CsCl-type AgMg, -1.5% uniaxial deformation along [110]
functional: PBE+SOC
lowest optical-branch frequency at the BZ center (negative for an imaginary mode): 205.2 cm-1

Pb3Sn (C2/m)
functional: r2SCAN
lowest optical-branch frequency at the BZ center (negative for an imaginary mode): 21.61 cm-1

ordered Zn$_{0.5}$Hg$_{0.5}$Se$_{0.75}$Te$_{0.25}$ (Pm), -1.2% uniaxial deformation along [100]
functional: PBEsol
unit cell dimension a: 6.922 Å
unit-cell parameter b: 4.223 Å
unit-cell edge length c: 7.305 Å
crystal density: 6.970 g cm⁻³
average nearest-neighbour interatomic distance: 2.537 Å
shortest bond length from Te to its first coordination sphere: 2.604 Å

3C-SiC (F-43m), +1.2% uniaxial strain along [001]
functional: LDA
computed minimum direct band gap: 4.485 eV
experiment: unstrained SiC (3C, F-43m): smallest direct gap = 6.0 eV (298 K)

SnSSe (P2/m), +1% uniaxial strain along [001]
functional: PBEsol+D3(BJ)
computed minimum direct band gap: 0.900 eV

CoLa$_{2}$O$_{4}$ (I4/mmm), biaxially strained by +1.2% in the (001) plane
functional: PBEsol
unit cell dimension a: 3.811 Å
unit-cell edge length c: 12.55 Å
crystal density: 7.300 g cm⁻³
average nearest-neighbour interatomic distance: 2.119 Å
shortest bond length from O to its first coordination sphere: 1.906 Å
longest O–X distance (X = first-shell neighbor): 2.328 Å

face-centered cubic cobalt metal, +1.5% uniaxial deformation along [111]
functional: LDA
electronic density of states near the Fermi level (within about 0.2 eV): 1.274 states/eV per atom
average v$_{F}$: 3.441 10⁵ m/s
spin polarization around the Fermi energy: -52.06 %
max. atomic spin moment m$_{s}$: 1.497 Bohr magnetons
energy relative to the unstrained structure: 3.280 meV/atom
uniaxial tensile stress (negative in compression): 6.392 GPa
experiment: Co (cubic close-packed (fcc), nanocrystalline, Fm-3m): ordered moment = 1.8 μB (film, 21.6 nm, for Co, 300 K, SQUID magnetometry)

TiZr$_{2}$Pb$_{3}$O$_{9}$ (Amm2)
functional: r2SCAN
remark: doubtful
electron effective mass: 2.01 m0

AlAuAsCl (R3m)
functional: SevenNet-0 (machine-learned potential)
volume per atom: 25 A^3/atom

AsP$_{2}$ (P2$_{1}$/m)
functional: PBE+D3(BJ)
electronic density of states near the Fermi level (within about 0.4 eV): 0.328 states/eV per atom

Cd2SSe (I212121), -1% biaxial strain in the (001) plane
functional: PET-OMat-S (machine-learned potential)
energy relative to the unstrained structure: 0.840 meV/atom
avg. in-plane stress (+ = tension): -0.472 GPa

B$_{5}$P$_{4}$Sb (Imm2)
functional: PET-MAD-S 1.6 (machine-learned potential)
θ$_{D}$^el: 836.4 K

Al$_{4}$Mo$_{3}$Ti$_{3}$ (Amm2), +1.12% shear deformation between [001] and [100]
functional: optB88-vdW
electronic density of states near the Fermi level (within about 0.2 eV): 0.463 states/eV per atom
energy relative to the unstrained structure: 0.694 meV/atom
τ: 1.265 GPa

MoSeTe (P6$_{3}$mc), at 8 gigapascals
functional: rev-vdW-DF2
reciprocal of the direction-averaged inverse hole effective mass: 0.953 m0

Co$_{7}$Hf$_{4}$Ge$_{6}$ (Im$\bar{3}$m)
functional: PET-OMat-S (machine-learned potential)
volume per atom: 14 A^3/atom

HfGe$_{2}$Si$_{3}$N$_{8}$ (C2), biaxially strained by -3% in the (001) plane
functional: HSE06@PBE
computed band-gap energy: 3.1 eV

InB$_{2}$N$_{3}$ (P6$_{3}$/mcm)
functional: HSE06
computed band-gap energy: 3.5 eV

Nb$_{2}$NiS$_{5}$ (Cmcm), biaxially strained by -1.5% in the (010) plane
functional: PBE+D3(BJ)
unit cell dimension a: 3.301 Å
unit-cell parameter b: 12.01 Å
unit-cell edge length c: 14.80 Å
crystal density: 4.582 g cm⁻³
average nearest-neighbour interatomic distance: 2.328 Å
shortest bond length from Nb to its first coordination sphere: 2.435 Å

Ti$_{3}$Sr$_{2}$BaO$_{9}$ (P4/mmm)
functional: SevenNet-l3i5 (machine-learned potential)
volume per atom: 13 A^3/atom

WNbO4 (P-6m2), -3% biaxial strain in the (0001) plane
functional: PBE+D3(BJ)
electronic density of states near the Fermi level (within about 0.2 eV): 0.428 states/eV per atom
avg. in-plane stress (+ = tension): -20.44 GPa

Mn$_{3}$Pt (Pm$\bar{3}$m)
functional: PBE
remark: not the ground state
volume per atom: 12 A^3/atom
experiment: volume = 14.08 Å³/atom (diffraction)

Tl$_{2}$TeCl$_{6}$ (Fm$\bar{3}$m), biaxially strained by +1.5% in the (001) plane
functional: LDA
computed band-gap energy: 2.0 eV

Nb$_{2}$CuNaO$_{6}$ (R3)
functional: WC
formation enthalpy: -2.3 eV/atom

hexagonal nickel monoantimonide, biaxially strained by +2% in the (0001) plane
functional: PBEsol
remark: without LO-TO splitting
highest-frequency Γ mode without LO–TO splitting: 274 cm-1